## MnHf2S4 (space group C2/m)
GGA-PBEsol results
energy of formation: -1.37 eV per atom

## Bi2Sc2Sb2Te9 (space group Cm)
r²SCAN+rVV10 results
remark: doubtful: it includes the strain energy of another functional's geometry
energy of formation: -0.60 eV per atom

## Mo3TaS4Te4 (space group Pm)
optPBE-vdW results
remark: doubtful: it includes the strain energy of another functional's geometry
energy of formation: -0.60 eV per atom

## InTi2BaO6 (space group Cm)
SevenNet-l3i5 (machine-learned potential) results
energy of formation: -2.62 eV per atom

## Zr2In (space group Cmcm)
r²SCAN results
energy of formation: -0.31 eV per atom

## Ta3WS7Te (space group Pm)
rev-vdW-DF2 results
energy of formation: -1.02 eV per atom

## ordered Cr3Sn0.5Si0.5 (space group P-3)
TPSS results
remark: doubtful: it includes the strain energy of another functional's geometry
energy of formation: -0.04 eV per atom

## Au4Si3Sb (space group I4/mmm)
BEEF-vdW results
remark: doubtful: it includes the strain energy of another functional's geometry
energy of formation: 0.25 eV per atom

## MoIn6O12 (space group R-3)
HSE results
energy of formation: -1.65 eV per atom

## CdPt3Sr2Sb4 (space group P-4m2)
GGA-PBEsol results
energy of formation: -0.69 eV per atom

## GaNi2Ti (space group P4/mmm)
r²SCAN results
energy of formation: -0.42 eV per atom
expt.: GaNi2Ti (Fm-3m): formation enthalpy = -0.4405 eV/atom (298 K, direct reaction calorimetry)

## antiperovskite SnBa3O
LDA results
energy of formation: -1.64 eV per atom

## Ta2TiWO8 (space group Cm)
TM results
remark: doubtful: it includes the strain energy of another functional's geometry
energy of formation: -2.53 eV per atom

## PtLaCd2 (space group Cmcm)
PET-MAD-S 1.6 (machine-learned potential) results
energy of formation: -0.72 eV per atom

## Cu3AlS4 (space group I-42m)
GGA-PBEsol results
energy of formation: -0.53 eV per atom

## SnGe5S6 (space group P2/m)
GGA-PBEsol results
energy of formation: -0.29 eV per atom

## Al2CuRh3 (space group P3m1)
GGA-PBEsol results
energy of formation: -0.38 eV per atom

## PdNi2Ta (space group Pmmn)
GGA-PBEsol results
energy of formation: -0.37 eV per atom

## BiSb2Te3 (space group P-3m1)
MACE-MPA-0 (machine-learned potential) results
remark: doubtful: it includes the strain energy of another functional's geometry
energy of formation: -0.17 eV per atom

## C4H4TlI3N2 (space group P-1)
optPBE-vdW results
remark: doubtful: it includes the strain energy of another functional's geometry
energy of formation: -0.16 eV per atom

## C8H6O2 (space group P21/c)
rVV10 results
energy of formation: -0.20 eV per atom

## ordered Mo0.375W0.625 (space group Im-3m)
r²SCAN results
energy of formation: 0.00 eV per atom

## Ag4Mg2Eu (space group I4/mmm)
GGA-PBEsol results
energy of formation: -0.27 eV per atom

## H2CdF4 (space group C2/m)
HSE06+D3(BJ) results
remark: doubtful: it includes the strain energy of another functional's geometry
energy of formation: -1.93 eV per atom